Calculated properties

| Formula | Space group | System | experiment | Functional | Remark | Result |
|---|---|---|---|---|---|---|
| Ag2GeTe4Zn | #121 | - | - | MS-PBEl | - | N(E) within ~0.4 eV of EF 0.181 states/eV per atom |
| HfNbNi | #129 | - | - | HISS | - | N(E) within ~0.4 eV of EF 0.602 states/eV per atom |
| In2SeY2 | #12 | - | - | MS1 | - | N(E) within ~0.4 eV of EF 0.241 states/eV per atom |
| Ba2SrP2O6 | C2/m | - | - | AM05 | - | N(E) within ~0.4 eV of EF 0.184 states/eV per atom |
| NbVRh2Pt2Zn2 | C222 | - | - | DFT (PBEsol) | doubtful: it relaxed to a cell whose proportions differ from the given one's by over 8% | N(E) within ~0.4 eV of EF 0.608 states/eV per atom; spin polarisation near the Fermi level 24.14 %; G_VRH 85.71 GPa; VRH-averaged elastic modulus E 229.2 GPa; max. Γ phonon freq. (computed cell) 264.1 cm^-1; largest local magnetic moment (spin contribution) 0.505 Bohr magnetons |
| NiPt | #12 | - | Ni0.5Pt0.5 (alloy, Fm-3m): ordered moment 0.28 μB (for Ni, magnetic diffuse neutron scattering) | DFT (PBEsol) | - | N(E) within ~0.4 eV of EF 1.409 states/eV per atom; spin polarisation near the Fermi level -50.23 %; largest local magnetic moment (spin contribution) 0.781 Bohr magnetons |
| Sb2SeY3 | #12 | - | - | optB88-vdW | - | N(E) within ~0.4 eV of EF 0.333 states/eV per atom |
| Se5V2 | #11 | - | - | DFT-LDA | - | N(E) within ~0.4 eV of EF 0.601 states/eV per atom; spin polarisation near the Fermi level 34.92 %; largest local magnetic moment (spin contribution) 1.038 Bohr magnetons |
| Ca2PdIn | Cmmm | - | - | DFT (PBEsol) | - | N(E) within ~0.4 eV of EF 0.511 states/eV per atom |
| NbTa2 | #12 | - | - | r2SCAN meta-GGA | - | N(E) within ~0.4 eV of EF 1.316 states/eV per atom |
| CaGaGeRh3 | #187 | - | - | HSE06 hybrid DFT | - | N(E) within ~0.4 eV of EF 0.332 states/eV per atom |
| CuNb6Ni2Pt3 | #12 | at a pressure of 5 GPa | - | HSE06 hybrid DFT | - | N(E) within ~0.4 eV of EF 0.480 states/eV per atom |
| Cu4PbSe6Sn | #8 | - | - | r2SCAN meta-GGA | - | N(E) within ~0.4 eV of EF 0.379 states/eV per atom |
| AuCu2Nb3Zn6 | #65 | - | - | HSE06 hybrid DFT | - | N(E) within ~0.4 eV of EF 0.320 states/eV per atom; formation energy referenced to the P4/mmm phases of NbCuZn2 and NbAuZn2 -6.534 meV atom⁻¹ |
| AgC4N4Pt | #63 | - | - | DFT-LDA | - | N(E) within ~0.4 eV of EF 0.288 states/eV per atom |
| B2Ir3Sc | #191 | - | - | LAK | - | N(E) within ~0.4 eV of EF 0.368 states/eV per atom |